Computed values

Q: What does G0W0 with spin-orbit coupling give for Li2Sr2Sn2Te5 (P-3m1)?
A: The computed electronic band gap is 1.23 eV.

Task: estimate the HSE06 hybrid DFT result for ZnGaAl2SiN5 (P21).
Answer: computed electronic band gap 4.85 eV

Q: What does rev-vdW-DF2 give for Cs2Y2S3 (R-3m)?
A: The computed electronic band gap is 0.00 eV.

Q: What does DD-r²SCANH with spin-orbit coupling give for CuTe2I (P21/c)?
A: The computed electronic band gap is 1.34 eV.
As measured, it has an optical gap of 1.2 eV (single crystal, 298 K, spectral reflectance).

Q: What does HSE06 hybrid DFT give for Ge2O3 (R-3c)?
A: The computed electronic band gap is 3.59 eV.

Task: estimate the r2SCAN meta-GGA result for Pr2PdSn6 (Cmmm) (remark: 4f levels left out).
Answer: computed electronic band gap 0.00 eV

Q: What does r2SCAN meta-GGA give for ThAl2Si2 (P-3m1)?
A: The computed electronic band gap is 0.00 eV.

Q: What does HSE06 with spin-orbit coupling give for Na2SrPbSnTeSe3 (R3m)?
A: The computed electronic band gap is 1.17 eV.

Q: What does r2SCAN meta-GGA give for lanthanum niobate (LaNbO4) (I41/a)?
A: The computed electronic band gap is 4.67 eV.
Experiment gives LaNbO4 (monoclinic fergusonite, C2/c) a band gap of 4.35 eV (powder, UV-vis diffuse reflectance).

Q: What does r2SCAN meta-GGA give for YTh3C4 (R-3m)?
A: The computed electronic band gap is 0.00 eV.

Q: What does HSE06 hybrid DFT give for V5S4 (I4/m)?
A: The computed electronic band gap is 1.03 eV.

Q: What does r2SCAN meta-GGA give for Hf2GaC (R-3m)?
A: The computed electronic band gap is 0.00 eV.

Q: What does HSE06 hybrid DFT give for La3WO6Cl3 (P63/m)?
A: The computed electronic band gap is 4.56 eV.
When it is measured, the optical gap is 3.84 eV (powder, diffuse reflectance).

Task: estimate the HSE06 hybrid DFT result for MoSeI (F-43m).
Answer: computed electronic band gap 1.77 eV

Task: estimate the HSE06 hybrid DFT result for HfAuIn (F-43m).
Answer: computed electronic band gap 0.59 eV

Task: estimate the HSE06 hybrid DFT result for SrCa3Cu4N4 (P-42m).
Answer: computed electronic band gap 1.22 eV

Q: What does HSE06 hybrid DFT give for InVO2F4 (P-1)?
A: The computed electronic band gap is 4.40 eV.

Task: estimate the r2SCAN meta-GGA result for Lu5Pd2Cu2 (I4/mmm).
Answer: computed electronic band gap 0.00 eV

Task: estimate the r2SCAN meta-GGA result for Ti2PN (P63/mmc).
Answer: computed electronic band gap 0.00 eV

Task: estimate the HSE06 hybrid DFT result for ErPdAs (F-43m) (remark: 4f levels left out).
Answer: computed electronic band gap 0.53 eV

Task: estimate the r2SCAN meta-GGA result for Rb3Bi2(PO4)3 (C2/c).
Answer: computed electronic band gap 3.90 eV

Q: What does HSE06 hybrid DFT give for Cs2Ba2SrO4 (R3m)?
A: The computed electronic band gap is 2.49 eV.

Q: What does HSE06 hybrid DFT give for TcB6O12 (P-1)?
A: The computed electronic band gap is 1.56 eV.

Task: estimate the HSE06 hybrid DFT result for Ag8V7MoF48 (C2/m).
Answer: computed electronic band gap 0.16 eV

Task: estimate the DD-r²SCANH with spin-orbit coupling result for K2Zn3H8 (P4bm).
Answer: computed electronic band gap 4.72 eV

Task: estimate the r2SCAN meta-GGA result for Lu3HfN4 (R-3m).
Answer: computed electronic band gap 0.00 eV

Task: estimate the HSE06 hybrid DFT result for pyrochlore samarium pyrogermanate (remark: 4f levels left out).
Answer: computed electronic band gap 4.73 eV

Task: estimate the HSE06 with spin-orbit coupling result for chalcopyrite zinc silicon arsenide.
Answer: computed electronic band gap 1.70 eV
In experiments on ZnSiAs2 (I-42d), the band gap is 1.7 eV.

Q: What does an optimally tuned hybrid with spin-orbit coupling give for Cs3KAu2Br2 (P4/mmm)?
A: The computed electronic band gap is 1.64 eV.

Q: What does r2SCAN meta-GGA give for Er4Os7Ge6 (Im-3m) (remark: 4f levels left out)?
A: The computed electronic band gap is 0.00 eV.

Task: estimate the HSE06+D3 result for Pb2TeI2 (R-3m).
Answer: computed electronic band gap 1.91 eV

Q: What does G0W0 with spin-orbit coupling give for K3RaSrBi3S8 (R-3m)?
A: The computed electronic band gap is 2.19 eV.